When Ga4Co (space group No. 229) is calculated with DFT-r2SCAN, the volume is 16.7 Å³ per atom.
When ZnK4P2 (space group No. 166) is calculated with r2SCAN+rVV10, the volume is 33.5 Å³ per atom. As measured, it has a volume of 34.53 Å³/atom (diffraction).
When ZnRhTi2 (space group No. 123) is calculated with DFT-r2SCAN, the volume is 15.0 Å³ per atom.
We ran DFT-r2SCAN on Ni12Nd2As7 (space group No. 174) and found that its volume is 13.9 Å³ per atom.
When Al2PdLa (space group No. 63) is calculated with DFT-r2SCAN, the volume is 21.5 Å³ per atom.
We ran r2SCAN+rVV10 on C7H3Cl2NO4 (space group P-1) and found that its volume is 12.3 Å³ per atom. Experiment gives it a volume of 13.21 Å³/atom (295 K, diffraction).
We ran DFT-r2SCAN on Ca2Pd3As2 (space group C2/m) and found that its volume is 19.2 Å³ per atom.
When Rb2CuCoCl6 (space group C2/m) is calculated with r2SCAN+U, the volume is 24.3 Å³ per atom.
We ran DFT-r2SCAN on La2U2S9 (space group Pmma) and found that its volume is 21.5 Å³ per atom.
When Pd9NiTi2 (space group No. 123) is calculated with DFT-r2SCAN, the volume is 14.6 Å³ per atom.
When Np4LiO12 (space group No. 2) is calculated with DFT-r2SCAN, the volume is 15.4 Å³ per atom.
When AlRu5W2B2 (space group No. 127) is calculated with DFT-r2SCAN, the volume is 12.3 Å³ per atom.
We ran DFT-r2SCAN on Ba3F8 (space group No. 8) and found that its volume is 17.6 Å³ per atom.
We ran DFT-r2SCAN on In5CuRh6 (space group No. 65) and found that its volume is 15.8 Å³ per atom.
We ran DFT-r2SCAN on YNi2RhGa4 (space group R-3m) and found that its volume is 15.7 Å³ per atom.
When Al2ZnPt5 (space group No. 65) is calculated with DFT-r2SCAN, the volume is 14.5 Å³ per atom.
We ran DFT-r2SCAN on Ru3Ta2Ti (space group No. 123) and found that its volume is 15.2 Å³ per atom.
We ran DFT-r2SCAN on Mn2EuAs2 (space group No. 164) and found that its volume is 22.2 Å³ per atom.
When TiMnTe3 (space group No. 148) is calculated with r2SCAN+rVV10, the volume is 26.3 Å³ per atom.
We ran r2SCAN+U+rVV10 on CdMn5Br12 (space group C2/m) and found that its volume is 27.2 Å³ per atom.
When Zn2Mg15La2 (space group No. 166) is calculated with DFT-r2SCAN, the volume is 23.7 Å³ per atom.
We ran r2SCAN+rVV10 on In3MgNa3Br8 (space group No. 166) and found that its volume is 31.2 Å³ per atom.
We ran r2SCAN+rVV10 on Tl3LaY2S6 (space group C2/m) and found that its volume is 26.8 Å³ per atom.
We ran DFT-r2SCAN on AlGa2PtCa (space group No. 44) and found that its volume is 19.2 Å³ per atom.
We ran DFT-r2SCAN on Al4Co5Sc (space group No. 123) and found that its volume is 12.2 Å³ per atom.
We ran DFT-r2SCAN on PbIn2AgBa (space group No. 107) and found that its volume is 29.4 Å³ per atom.
We ran r2SCAN+rVV10 on Ag6CaCl8 (space group No. 147) and found that its volume is 22.5 Å³ per atom.
When Pt2Rh7Y3 (space group No. 166) is calculated with DFT-r2SCAN, the volume is 17.3 Å³ per atom.
When FeP2O7 (space group No. 12) is calculated with r2SCAN+U, the volume is 12.6 Å³ per atom.
When Tc2NbZr (space group No. 123) is calculated with DFT-r2SCAN, the volume is 16.8 Å³ per atom.
When Sn2K2RbBr7 (space group No. 44) is calculated with r2SCAN+rVV10, the volume is 36.8 Å³ per atom.
When C14H24N6O12S2Zn (space group No. 2) is calculated with r2SCAN+rVV10, the volume is 8.7 Å³ per atom.